## rhombohedral silicon monophosphide in R3̄m, #166
r2SCAN+D3(BJ) results
computed direct gap Eg,dir: 2.290 eV
experimental value: SiP (Cmc21): band gap = 1.71 eV

## rhombohedral In₂PAs in R3m, #160, biaxial ε∥ = +2%, (0001) plane
r²SCAN results
computed direct gap Eg,dir: 0.291 eV

## tetragonal lithium selenogallate in P4̄m2, #115
GW (G0W0 from HSE06) results
computed direct gap Eg,dir: 3.142 eV
experimental value: LiGaSe2 (Pna21): band gap = 3.65 eV (single crystal, 298 K)

## NiAs-type magnesium telluride, ε_biax = +3% in the (112̄0) plane, all other strains zero
LDA results
computed direct gap Eg,dir: 1.666 eV
experimental value: unstrained MgTe (F-43m): band gap = 3.5 eV (quoted in the Experimental column of Table 1)

## rhombohedral SnTl₂Se₂O₈ in R3̄m, #166
PBEsol results
computed direct gap Eg,dir: 3.083 eV

## BeGeSb2 in I-42d
HSE06 results
computed direct gap Eg,dir: 0.934 eV
harmonic mean of the directional hole effective masses: 0.154 m0

## monoclinic NaHClBr in Cm, #8, biaxial ε∥ = +0.75%, (100) plane
HISS+SOC results
computed direct gap Eg,dir: 6.267 eV

## trigonal SnPb₂Se₃ in P3̄m1, #164
vdW-DF-cx results
remark: doubtful: the gap is so narrow that the bands may be crossed or inverted
computed direct gap Eg,dir: 0.040 eV
experimental value: SnPb2Se3 (alloy, Fm-3m): band gap = 0.1 eV (film, doped, 2 K, infrared Landau-level magneto-spectroscopy)